First-principles data

rock-salt TiC / AM05 (remark: without LO-TO splitting) / maximum zone-center phonon frequency (no LO-TO splitting) 544 cm-1
BiAsCr$_2$O$_6$ (space group R3, no. 146) / PET-OMat-S (machine-learned potential) / lowest q = 0 optical phonon frequency ν$_{opt}$ (minus sign if imaginary) 80.89 cm-1
scheelite HfGeO$_4$ / PET-OMat-S (machine-learned potential) / mean atomic volume 10.5 Å3/atom; vs measured: volume 10.34 Å³/atom (diffraction)
Ag$_{12}$Sn$_3$Sb (space group Pmm2, no. 25) / MACE-MPA-0 (machine-learned potential) / mean atomic volume 19.6 Å3/atom
HfZr$_3$O$_8$ (space group C2/m, no. 12) / r²SCAN / mean atomic volume 12.8 Å3/atom
ZrAsBr, sheet, +2.4% in-plane uniaxial strain perpendicular to the shortest lattice vector, other dimensions fixed / PBE0@PBE (remark: doubtful) / ionization energy 5.82 eV
ScBi$_2$FeO$_6$ (space group R3, no. 146), (0001) in-plane biaxial strain of -1% / PBEsol (remark: not the ground state; doubtful) / effective mass of electrons 3.58 m0
VPt$_7$Si$_5$Ge$_3$ (space group Pm, no. 6) / PBEsol / N(E) within ~0.4 eV of E$_F$ 0.389 states/eV per atom
Mo3TaS6Se2 (space group P3m1), -3% biaxial strain in the (0001) plane / GFN1-xTB (tight binding) (remark: doubtful: it relaxed to a cell whose proportions differ from the given one's by over 8%) / calculated energy gap 0.00 eV
TiCr$_2$Ge$_6$ (space group C222, no. 21) / PBE / mean atomic volume 14.9 Å3/atom
InS, sheet, uniaxial strain of -0.75% in the sheet plane, transverse to the shortest primitive vector / PBE / strain energy per atom 0.335 meV per atom / uniaxial stress as force per unit width (positive for tension) -0.403 N/m
TaNbN$_2$ (space group Pmm2, no. 25), +3% biaxial (001) strain at constant perpendicular cell length / LDA (remark: doubtful) / N(E) within ~0.2 eV of E$_F$ 0.054 states/eV per atom